Computed values

Within LDA, monoclinic AlInGa6P2As6 (Cm, #8) is found to have a mean atomic volume of 22.1 Å3/atom.
Measurements on InGaP2 (alloy, F-43m) find a highest zone-centre phonon of 372 cm⁻¹ (infrared transmission). InGaP2 (P3m1) was studied in LDA (remark: without LO-TO splitting), where its top zone-centre optical mode equals 363 cm⁻¹.
trigonal HfZr2S3Se3 (P3m1, #156) (-1.5% uniaxial strain along [11-20]) was studied in rev-vdW-DF2, where its electron effective mass m* equals 0.45 m_e.
cubic LiPtIn2 (Fm-3m, #225) was studied in GGA-PBEsol, where its ρ_calc equals 10.38 g/cm³, its average nearest-neighbor distance ⟨dNN⟩ equals 2.820 Å, its lattice parameter a equals 6.512 Å and its average of the 8 shortest interatomic distances from the Pt site equals 2.820 Å.